Task: estimate the r2SCAN result for IrNi8 [I4/mmm].
Answer: net spin moment 0.80 μB per atom

Task: estimate the r2SCAN result for orthorhombic HfW2VO8 [C222, orthorhombic] (remark: doubtful: a missing or small moment may come from starting with too little spin, or none).
Answer: density of states within about 0.4 eV of the Fermi energy 0.258 states/eV per atom

Q: What does HSE06 give for orthorhombic Sc3ZnS [Cmcm, orthorhombic]?
A: The computed band gap Eg is 0.00 eV.

Task: estimate the PBEsol result for orthorhombic TaNbB4 [Cmmm, orthorhombic].
Answer: density of states within about 0.4 eV of the Fermi energy 0.311 states/eV per atom, isotropic shear modulus μ (Hill approximation) 212.8 GPa, Young's modulus (Voigt–Reuss–Hill average) 519.8 GPa, highest Gamma-point phonon wavenumber of the calculated cell 805.0 1/cm, energy per atom referenced to the P6/mmm atomic arrangement -0.406 meV per atom and Poisson's ratio (Voigt–Reuss–Hill average) 0.221

Task: estimate the rVV10 result for monoclinic MoSe2 (molybdenum diselenide) [C2/m, monoclinic] (+0.75% equibiaxial strain in (100)).
Answer: E_strained − E_unstrained 1.104 meV per atom and average in-plane stress (tensile positive) 1.140 GPa

Task: estimate the r2SCAN result for monoclinic Cu4LiAl [C2/m, monoclinic].
Answer: minimum first-shell distance around Li 2.552 angstrom and longest center-to-vertex distance in the Li coordination polyhedron 2.622 angstrom

Q: What does HSE06 give for monoclinic K2Mg2SbBi [P2_1/m, monoclinic]?
A: The computed band gap Eg is 1.38 eV.

Q: What does HSE06 give for tetragonal Bi2VAsO8 [I-4, tetragonal] (at the lattice parameters of Y2VAsO8)?
A: The computed Eg^dir is 3.369 eV and the median optical excitation energy is 7.852 eV.

Task: estimate the SevenNet-l3i5 (machine-learned potential) result for tetragonal SmHfSi [I4/mmm, tetragonal].
Answer: C44 23.76 GPa, Poisson's ratio (Voigt–Reuss–Hill average) 0.338, speed of sound (longitudinal, polycrystalline) 3.774 km/s, vt (polycrystal) 1.866 km/s and Debye temperature from elastic wave velocities 217.4 K

Task: estimate the rVV10 result for monoclinic Ti2NbMoSe8 [Cm, monoclinic] (+0.5% equibiaxial strain in (100)).
Answer: mean atomic volume 22.6 Å³ per atom

Task: estimate the MACE-MPA-0 (machine-learned potential) result for Ni2CuAl3 [P3m1].
Answer: mean atomic volume 13.1 Å³ per atom

Task: estimate the PBEsol result for ScRu2 [Fd-3m].
Answer: formation energy -0.31 eV per atom

Q: What does r2SCAN+rVV10 give for triclinic C10H10Cl2HgN6O2 [P-1, triclinic] (pressurized to 3 GPa)?
A: The hole eff. mass (directional harmonic avg.) is 1.399 m0.

Q: What does PBEsol+U give for monoclinic CuWO3F2 [P2_1/m, monoclinic] (pressurized to 16 GPa)?
A: The net spin moment is 0.14 μB per atom.

Task: estimate the PET-OMAD-S (machine-learned potential) result for orthorhombic CsKMgPb [Ama2, orthorhombic].
Answer: compression modulus 11 GPa

Q: What does M06-HF give for hexagonal CaPtO3 [P6_322, hexagonal]?
A: The computed band gap Eg is 10.89 eV.

Task: estimate the HSE06 result for monoclinic Pb3BeSSe3 [Cm, monoclinic].
Answer: computed Eg^dir 2.146 eV, isotropic shear modulus μ (Hill approximation) 11.67 GPa, Young's modulus (Voigt–Reuss–Hill average) 30.31 GPa, Poisson's ratio (Voigt–Reuss–Hill average) 0.299, speed of sound (longitudinal, polycrystalline) 2.468 km/s and vt (polycrystal) 1.323 km/s

Task: estimate the r2SCAN result for CsMnFeO6 [P312].
Answer: mean atomic volume 15.3 Å³ per atom

Task: estimate the HSE06+D3(BJ) result for VPtSe2Te2 [Cm] (spins up-up-down).
Answer: density of states within about 0.4 eV of the Fermi energy 0.203 states/eV per atom, near-EF spin polarization 3.61 %, max. atomic spin moment ms 1.284 μB and E − E(FM start) 34.08 meV per V atom

Task: estimate the r2SCAN result for Sr2HgSn [Pm-3m].
Answer: ρ 6.338 g/cm³, mean nearest-neighbour (NN) spacing 3.446 angstrom and unit-cell parameter a 8.033 angstrom

Task: estimate the rVV10 result for C6H16CoN10O8 [P-1] (+2.4% biaxial strain in the (001) plane).
Answer: mean atomic volume 8.9 Å³ per atom
Experiment gives unstrained C6H16CoN10O8 (P-1) a volume of 8.76 Å³/atom (193 K, diffraction).

Q: What does PBEsol+U give for BaNpO3 [Pm-3m]?
A: The net spin moment is 0.60 μB per atom.

Task: estimate the HSE06 result for SnSb [R3m].
Answer: density of states within about 0.2 eV of the Fermi energy 0.063 states/eV per atom

Q: What does PBE+U give for K6TiV2F18 [P-3m1]?
A: The net spin moment is 0.07 μB per atom.